At the DFT (r2SCAN) level, NiAs-type NiTe (P6₃/mmc, hexagonal) shows a V/N of 18.3 Å^3/atom. Experiment gives it a volume of 18.15 Å³/atom (diffraction).
According to rMS-RPBEl, Al₂InNAs₂ (P3m1, trigonal) (-1% biaxial strain in the (0001) plane) has a V/N of 20.4 Å^3/atom.
According to rVV10, Mo₂LaSi₂C (P4/mmm, tetragonal) has a V/N of 16.7 Å^3/atom.
According to DFT (LDA), AlCuPt₂ (P4/mmm, tetragonal) has a V/N of 13.3 Å^3/atom.
According to BEEF-vdW, TiHf₃Se₅Te₃ (P3m1, trigonal) (at 4 GPa) has a V/N of 24.6 Å^3/atom.
According to DFT (r2SCAN), AlGa₃BP₅ (R3m, rhombohedral) has a V/N of 18.6 Å^3/atom.
At the hybrid DFT (HSE06) level, PtRb₂F₆ (Fm3̄m, cubic) shows a V/N of 18.6 Å^3/atom.
According to DFT (PBEsol), MoTa₂ (P4/mmm, tetragonal) has a V/N of 16.8 Å^3/atom.
According to DFT (PBEsol), Ca₄Po₃Te (Pm3̄m, cubic) (+2.4% biaxial strain in the (001) plane) has a V/N of 34.3 Å^3/atom.
According to r²SCAN+rVV10, In₂SrI₄ (C2/m, monoclinic) has a V/N of 41.8 Å^3/atom.
According to DFT (r2SCAN), NiCuGe₃O₈ (Cm, monoclinic) (-0.75% biaxial strain in the (100) plane) has a V/N of 10.1 Å^3/atom.
At the SCAN+rVV10 level, cubic perovskite SrFeO3 (Pm-3m) shows a V/N of 11.1 Å^3/atom.